When tetragonal Rh₄W in I4/mmm, #139 is calculated with DFT (LDA), the N(E) within ~0.2 eV of EF is 1.072 states/eV per atom.
When cubic aluminum orthoniobate (AlNbO₄) in F-43m, #216 is calculated with DFT-PBEsol, the calculated VBM–CBM gap is 4.96 eV.
When hexagonal Br₂HY in P6₃/mmc, #194 (under biaxial strain of +1.2% in the (0001) plane) is calculated with HSE06+D3, the calculated Eg^dir is 4.677 eV, the strain energy is 2.233 meV/atom and the mean in-plane normal stress in the tension-positive convention is 1.335 GPa.
When rhombohedral BaIr in R-3m, #166 (under an applied pressure of 4 GPa) is calculated with r2SCAN+SOC, the N(E) within ~0.2 eV of EF is 0.795 states/eV per atom and the maximum site-projected spin moment is 0.014 μB.
When tetragonal BiCa₂Rb₂Sb in P4mm, #99 (uniaxial [100] strain of +3%, laterally clamped) is calculated with DFT (r2SCAN), the avg. NN distance rNN is 3.393 angstrom, the shortest bond length from Rb to its first coordination sphere is 3.792 angstrom and the longest center-to-vertex distance in the Rb coordination polyhedron is 4.785 angstrom.
When orthorhombic AlGa₂N₂P in Imm2, #44 (under biaxial strain of +1.5% in the (100) plane) is calculated with MACE-MPA-0 (machine-learned potential), the average volume per atom is 14.3 Å3/atom.
When rhombohedral mercury monoxide (HgO) in R3m, #160 is calculated with CAM-B3LYP, the calculated Eg^dir is 1.849 eV.
When Zr2NbSi2 in P4/mbm is calculated with DFT-PBEsol, the lowest zone-centre optic mode frequency (negative when imaginary) is 128.5 cm^-1, the basal-plane ρe-ph at 300 K is 13.49 μΩ·cm, the ρc (phonon-limited, 300 K) is 13.45 μΩ·cm, the λe-ph is 0.166 and the electronic mean free path at T = 300 K is 14.43 nm.
When MgLa3O in Pm-3m is calculated with vdW-DF3-opt2, the average volume per atom is 26.3 Å3/atom.
When LaFe2Si2 in I4/mmm is calculated with DFT (r2SCAN), the N(E) within ~0.2 eV of EF is 0.587 states/eV per atom.
When cubic Cu₄ScSn in F-43m, #216 is calculated with optB88-vdW, the N(E) within ~0.4 eV of EF is 0.611 states/eV per atom.
When cubic niobium(II) oxide (NbO) in Pm-3m, #221 (uniaxial strain ∥ [111]: +1%) is calculated with DFT (LDA), the average volume per atom is 12.4 Å3/atom. Measurements on unstrained NbO (Pm-3m) find a volume of 12.44 Å³/atom (diffraction).
We ran DFT (r2SCAN) on Pt3TeS5 in Cm (remark: doubtful: it includes the strain energy of another functional's geometry) and found that its E_form is -0.43 eV atom⁻¹.
We ran HISS+SOC on Ba2SrZn in Cmm2 and found that its calculated VBM–CBM gap is 0.00 eV.
We ran PET-OMAD-S (machine-learned potential) on InGa3P2As2 in Cm (remark: without LO-TO splitting) and found that its highest optical phonon frequency at Γ is 349 cm^-1.
When trigonal CGe₃Si₂ in P3m1, #156 is calculated with SG4, the N(E) within ~0.2 eV of EF is 0.105 states/eV per atom.